DFT results

## Sn3Se4TeS [Cm, No. 8]
vdW-DF3-opt2 results
remark: doubtful: the gap is so narrow that the bands may be inverted
hole effective mass mh* harmonically averaged over directions: 0.601 m_e

## YRh2NiB [P4/mmm, No. 123]
HISS results
theoretical band-gap energy: 0.0 eV

## GaNbO4 [C2/m, No. 12]
SevenNet-0+D3(BJ) (machine-learned potential) results
V/N: 13 A^3/atom
experimental value: GaNbO4 (C2): volume = 12.59 Å³/atom (diffraction)

## Ba2Y2LiAg3 [I4mm, No. 107], uniaxially strained by -0.5% along [001]
MACE-MPA-0 (machine-learned potential) results
V/N: 30 A^3/atom

## TiSi3C4 [P3m1, No. 156]
GFN1-xTB (tight binding) results
stiffness matrix element C13: 97.51 GPa
stiffness matrix element C33: 337.1 GPa
stiffness matrix element C44: 61.66 GPa
Poisson's ratio (Voigt–Reuss–Hill average): 0.292
longitudinal wave speed cL in a polycrystal: 9.698 km/s
polycrystalline transverse sound velocity: 5.256 km/s

## MgYPt2Si2 [P-3m1]
DFT (PBEsol) results
density of states N(E) averaged over approximately EF ± 0.2 eV: 0.407 states/eV per atom
G_VRH: 55.92 GPa
modulus of elasticity (Hill average): 147.2 GPa
stiffness matrix element C11: 268.1 GPa
stiffness matrix element C12: 130.0 GPa
stiffness matrix element C13: 84.30 GPa

## MnCo2Pt [P4/mmm, No. 123]
DFT (PBEsol) results
longitudinal wave speed cL in a polycrystal: 5.521 km/s
polycrystalline transverse sound velocity: 3.275 km/s
Debye temperature (elastic): 476.8 K

## Lu5In [P4/mmm, No. 123]
DFT (PBEsol) results
incompressibility: 53 GPa

## K2HgSiSe4 [I-42m]
DFT (r2SCAN) results
ΔHf: -0.9 eV per atom

## Sr2CuIn3 [Cm, No. 8], constrained to the Sr2AuIn3 lattice
DFT (r2SCAN) results
electron-phonon coupling strength λ: 0.570
average distance an electron travels between collisions at 300 K: 4.788 nm

## Ba2MgCd3Ge4 [C222, No. 21]
DFT (r2SCAN) results
V/N: 25 A^3/atom

## Fe3Ag3O4 [R-3m, No. 166]
DFT (PBEsol) results
remark: not the ground state
ΔHf: -0.1 eV per atom